First-principles data

* NbMn [R-3m]: DFT (PBE) E_form 0.28 eV atom⁻¹
* MnFeNi [I4mm, #107]: MACE-MPA-0 (machine-learned potential) E_form 0.02 eV atom⁻¹
* Al3GaAs4 [Pm-3m]: PET-OMat-S (machine-learned potential) E_form -0.14 eV atom⁻¹
* Hf3ZrO8 [P1]: SevenNet-0 (machine-learned potential) E_form -3.54 eV atom⁻¹
* Ni₂GeSi [P2₁/m, #11]: DFT (PBEsol) E_form -0.48 eV atom⁻¹
* Ti4NbRuC3N3 [Pm]: DFT (PBE) E_form -0.88 eV atom⁻¹
* Sc3Ta3AlGaN2 [Amm2]: DFT (PBEsol) E_form -0.89 eV atom⁻¹
* Be₃ZnS₂Te₂ [R3m, #160]: DFT (r2SCAN) E_form -0.71 eV atom⁻¹
* hafnium titanate (HfTiO₄) [P2/c, #13]: SevenNet-0 (machine-learned potential) E_form -3.32 eV atom⁻¹ [expt.: HfTiO4 (orthorhombic alpha-PbO2 type, disordered, Pbcn): formation enthalpy = -2034 kJ/mol, or -3.513 eV/atom (powder, 298 K, oxide-melt solution calorimetry with tabulated oxide enthalpies)]
* CrCo₂ [I4/mmm, #139]: DFT (PBEsol) E_form 0.06 eV atom⁻¹
* Ta₃NbS₈, two-dimensional crystal: DFT (PBEsol) E_form -1.12 eV atom⁻¹
* Ni₄GeSi₃ [Pm, #6]: optB88-vdW (remark: doubtful: it includes the strain energy of another functional's geometry) E_form -0.38 eV atom⁻¹
* AgCu2Al3O6 [C2/m]: MACE-MPA-0 (machine-learned potential) E_form -2.16 eV atom⁻¹
* NaLiSc₂Te₄ [P4/mmm, #123]: DFT (PBEsol) (remark: doubtful: it includes the strain energy of another functional's geometry) E_form -1.02 eV atom⁻¹
* yttria (Y₂O₃) [R3̄c, #167]: DFT (r2SCAN) (remark: doubtful: it includes the strain energy of another functional's geometry) E_form -3.89 eV atom⁻¹ [expt.: Y2O3 (Ia-3): formation enthalpy = -1906 kJ/mol (298 K)]
* Ge₄BiSb₃Se₁₀ [Pm, #6]: TPSS (remark: doubtful: it includes the strain energy of another functional's geometry) E_form -0.24 eV atom⁻¹
* stannous oxide (SnO) [Pmn2₁, #31], two-dimensional crystal, 1-layer: DFT (LDA) E_form -1.23 eV atom⁻¹
* BP [P63/mmc]: rev-vdW-DF2 E_form -0.02 eV atom⁻¹ [expt.: BP (cubic, F-43m): formation enthalpy = -29 kcal/mol, or -0.629 eV/atom (295 K, from violet phosphorus)]
* orthorhombic silicon phosphide [Cmc2₁, #36]: PET-OMat-S (machine-learned potential) (remark: doubtful: it includes the strain energy of another functional's geometry) E_form -0.16 eV atom⁻¹ [expt.: formation enthalpy = -62 kJ/mol (298 K, relative to white phosphorus)]
* FeCoB2 [Pmn21]: DFT (PBE) (remark: doubtful: it includes the strain energy of another functional's geometry) E_form -0.36 eV atom⁻¹
* BiInSb4Te9 [Cm], sheet, 1 layer: PBE+D3(BJ) E_form -0.07 eV atom⁻¹
* Ta₃Cr₂NbC₆ [Pmm2, #25]: PET-OMat-S (machine-learned potential) E_form -0.31 eV atom⁻¹
* Sc3GaN4 [I4/mmm]: DFT (PBE) E_form -1.37 eV atom⁻¹
* lanthanum yttrium oxide (LaYO₃) [R32, #155]: r2SCAN+D3(BJ)-ATM (remark: doubtful: it includes the strain energy of another functional's geometry) E_form -3.75 eV atom⁻¹